Calculated properties

formula  symmetry  case  theory  remark  heat of formation [eV per atom]  experimental value
Ni5PdIn9 intermetallic  No. 157  -  AM05  doubtful: it includes the strain energy of another functional's geometry  -0.18  -
delafossite ScAgO2  R-3m  -  RPA@r²SCAN  -  -2.49  -
cesium lead silicide Cs2PbSi  No. 63  -  HSE06  doubtful: it includes the strain energy of another functional's geometry  0.19  -
Zr5W3 intermetallic  No. 123  -  LDA  doubtful: it includes the strain energy of another functional's geometry  0.17  -
iron cobalt germanide FeCo5Ge2  No. 139  -  r2SCAN  doubtful  -0.03  -
Y2BiSe  Fd-3m  -  r2SCAN  -  -1.57  -
calcium chromium oxide Ca2CrO4  No. 139  spin-polarized, FM  MS1  -  -2.68  -
WRe4Al intermetallic  No. 216  -  HSE06  -  0.30  -
niobium molybdenum tin germanide Nb3Mo3SnGe  No. 146  -  HSE06  -  -0.27  -
K2MgZrSe3S  P1  -  PBEsol  -  -1.36  -
Co3FeNi2 intermetallic  No. 156  -  PBEsol  -  0.03  -
lead cadmium sulfide Pb2CdS3  No. 139  -  MACE-MPA-0 (machine-learned potential)  -  -0.51  -
Ta2WVTe8  P3m1  -  rev-vdW-DF2  -  -0.23  -
Hg3Pb2S4Se  No. 160  -  PBEsol  -  -0.22  -
bismuth telluride (Bi2Te3)  No. 167  -  LDA  doubtful: it includes the strain energy of another functional's geometry  -0.07  Bi2Te3 (R-3m): formation enthalpy -79.21 kJ/mol, or -0.1642 eV/atom (powder, 298 K, EMF of concentration cells)
C7H8As2O2  No. 9  -  rVV10  -  -0.13  -